First-principles data

compound & symmetry & system & theory & computed band gap [eV] & measured \\
\hline
KZnAs & P-6m2 & - & r2SCAN & 0.73 & - \\
SnTe & R-3m & +1.5% biaxial strain in the (0001) plane & LDA & 0.00 & unstrained SnTe (rock salt, Fm-3m): band gap = 0.18 eV \\